Task: estimate the PBEsol result for KInGa2 (space group Fm-3m) (remark: doubtful).
Answer: average DOS within approximately ±0.4 eV of the Fermi level 0.312 states/eV per atom

Task: estimate the r2SCAN result for the ordered Hf0.5Ti0.5N(010) surface (space group C2/m) (film thickness 13.9 Å) (remark: doubtful: it includes the strain energy of another functional's geometry).
Answer: surface energy per unit area 2.9 J m-2

Q: What does LDA give for Pb substituting for Ga in GaAl3N4 (space group P-42m) (under -3% of biaxial strain in the (001) plane, 1 in 4) (remark: doubtful: it includes the strain energy of another functional's geometry)?
A: The ΔE_sub is 5.2 eV.

Q: What does r2SCAN+D4 give for the bct carbon(101) surface (space group I4/mmm) (8.6 Å thick hydrogen-passivated film)?
A: The electron affinity is 0.6 eV.

Task: estimate the PBE result for Nb on the Ti site (NbTi) in rutile (titanium dioxide) (1 out of 8).
Answer: unit-cell parameter a 4.676 Å, length of lattice vector c 2.979 Å, mean dopant-site bond length (CN = 6) 1.998 Å and change in average atomic volume 1.821 %

Task: estimate the PBE0@PBE result for the GaAl2P3(11-20) surface (space group P3m1) (film thickness 7.7 Å).
Answer: valence band maximum below the vacuum level 6.4 eV

As measured, Ga0.5In0.5Sb (alloy, F-43m) has a band gap of 0.43 eV.
Q: What does HSE06 give for InGaSb2 (space group P3m1)?
A: The computed E_g is 0.0 eV.

Task: estimate the PBE result for Ba2TiNbO6 (space group P4/mmm) (remark: doubtful: it includes the strain energy of another functional's geometry).
Answer: heat of formation -3.0 eV atom⁻¹

Q: What does PBEsol+D3 give for a nanosheet of BiSbTe3 (space group R3m) (layer count 2)?
A: The computed direct gap E_g,dir is 0.498 eV.

Measurements on GaP (P63mc) find a = 3.842, c = 6.335 Å (nanostructure, synchrotron X-ray diffraction). Measurements on GaP (zincblende, F-43m) find a density of 4.13 g/cm³ (300 K).
Q: What does PBE give for wurtzite gallium phosphide (space group P6_3mc)?
A: The unit-cell parameter a is 3.880 Å, the length of lattice vector c is 6.394 Å, the mass density is 4.012 g cm⁻³, the mean nearest-neighbour (NN) spacing is 2.380 Å and the minimum atomic pair distance r_min is 2.380 Å.

Task: estimate the HSE06 result for the ordered HgSe0.5Te0.5(11-20) surface (space group P3m1) (film thickness 4.6 Å).
Answer: valence band maximum below the vacuum level 5.9 eV

Task: estimate the PBE result for a neutral H interstitial (H_i) in HfSnSi2O8 (space group Cmm2) (supercell of 24 atoms).
Answer: maximum displacement of a host atom from its unrelaxed position 0.262 Å

Task: estimate the r2SCAN result for Cr substituting for Sn in Ba2RuSnO6 (space group P4/mmm) (1 in 4).
Answer: average DOS within approximately ±0.4 eV of the Fermi level 0.267 states/eV per atom, near-E_F spin polarization -20.38 % and maximum site-projected spin moment 2.117 μ_B

Q: What does PBE give for the AgGaSbCl(11-20) surface (space group R3m) (film thickness 8.7 Å)?
A: The surface energy per unit area is 0.2 J m-2.

Task: estimate the PBEsol result for the (11-20) surface of TiCrC2 (space group R-3m) (4.4 Å film) (remark: doubtful).
Answer: mean nearest-neighbour (NN) spacing 1.967 Å, vertical distance between the film's topmost and bottommost nuclei 3.043 Å and minimum atomic pair distance r_min 1.908 Å

In experiments on EuO (Fm-3m), the optical gap is 1.11 eV (298 K, optical absorption).
Q: What does PBE+D4+U give for rock salt europium monoxide?
A: The computed E_g is 0.0 eV.

Q: What does r2SCAN give for a (110) slab of lithium metasilicate (Li2SiO3) (space group Cmc2_1) (film thickness 9.2 Å)?
A: The electron affinity is 2.1 eV.

Q: What does PBEsol give for N on the C site (NC) in zinc blende tantalum carbide (1 out of 16) (remark: doubtful: it includes the strain energy of another functional's geometry)?
A: The ΔE_sub is -2.0 eV.

Task: estimate the r2SCAN result for a neutral vacancy on the O sublattice (VO) (site 4 of 8) in ordered Hf0.5Zr0.5SiO4 (space group Pm) (supercell of 24 atoms).
Answer: computed maximum bandgap in the neighbourhood of the Fermi energy 2.073 eV and computed energy gap between occupied and unoccupied states 2.013 eV

Task: estimate the r2SCAN result for CrNbO4 (space group I-4m2).
Answer: net magnetization 0.5 μ_B/atom

Task: estimate the PBE result for ZrPtGe2 (space group Pmma).
Answer: average DOS within approximately ±0.4 eV of the Fermi level 0.496 states/eV per atom

Q: What does RPBE give for a nanosheet of InCr3O4Cl4 (remark: doubtful)?
A: The valence band maximum below the vacuum level is 5.7 eV.

Q: What does PBE+rVV10L give for niobium-tin (Nb3Sn) (space group Pm-3m) (remark: doubtful: the k-mesh, or the interpolation on it, may be too coarse)?
A: The average DOS within approximately ±0.2 eV of the Fermi level is 0.995 states/eV per atom.

Q: What does r2SCAN+D3(BJ)-ATM give for Y on the Th site (YTh) in ThSbTe (space group P4/nmm) (1 out of 8)?
A: The average DOS within approximately ±0.4 eV of the Fermi level is 0.380 states/eV per atom.